| crystal | space group | case | functional | remark | result | expt. |
|---|---|---|---|---|---|---|
| CdZnSe2 | P-4m2 | - | PET-OMAD-S (machine-learned potential) | - | mean atomic volume 25 Å^3/atom | - |
| WMoN2 | P3m1 | - | PET-OMat-S (machine-learned potential) | - | formation energy from the elements -0.4 eV/atom | - |
| Mg3SSe2 | I-4m2 | - | revPBE+D3(BJ) | - | minimum optical phonon frequency ω_min at the Γ point (imaginary modes negative) 61.41 cm^-1 | - |
| Mo4FeSe8 | F-43m | - | r²SCAN | - | theoretical band gap 0.0 eV | - |
| Sc3GaAlN5 | I4mm | - | WC | doubtful: the gap is so narrow that the bands may be inverted | average electron effective mass 0.21 m_e | - |
| anatase (titanium(IV) oxide) | - | biaxial ε∥ = -3%, (110) plane | PBEsol | - | average electron effective mass 0.54 m_e | unstrained TiO2 (anatase, I41/amd): electron mass 1 m_e (single crystal) |
| MgCdZnO3 | P3m1 | biaxial ε∥ = -1%, (11-20) plane | SevenNet-0 (machine-learned potential) | - | E_strain 1.680 meV per atom; mean in-plane stress σ∥ (positive = tensile) -2.418 GPa | - |
| stannic selenide (SnSe2) | P42/mnm | - | PBE | - | mean atomic volume 30 Å^3/atom | SnSe2 (P-3m1): volume 25.73 Å³/atom (diffraction) |
| CdSiSb2 | P4/mmm | cell parameters taken from CuSiSb2 | PBE | doubtful | ⟨vF⟩ 10.68 10⁵ m/s | - |
| GeSi2 | I-4m2 | - | HSE06 | - | theoretical band gap 1.1 eV | - |
| Mg2ZnO3 | P-3m1 | - | PBE0 | - | theoretical band gap 5.4 eV | - |
| Zr3Ge3N8 | R3 | - | vdW-DF-C09 | doubtful: it relaxed to a cell whose proportions differ from the given one's by over 8% | directionally averaged hole effective mass (harmonic mean) 2.415 m_e | - |
| gold (Au) | - | - | optB88-vdW | - | elastic modulus C44 56.29 GPa | C44 42 GPa (fcc, 298 K) |
| palladium (Pd) | - | biaxial ε∥ = -2%, (001) plane | MEAM (force field) | - | E_strain 6.125 meV per atom; mean in-plane stress σ∥ (positive = tensile) -3.533 GPa | - |
| Ti5MoAl10 | P4mm | - | PBEsol | - | density of states within about 0.4 eV of the Fermi energy 0.495 states/eV per atom | - |
| HfZrGe2O8 | P2 | biaxial ε∥ = -1%, (100) plane | PBEsol | - | mean atomic volume 12 Å^3/atom | - |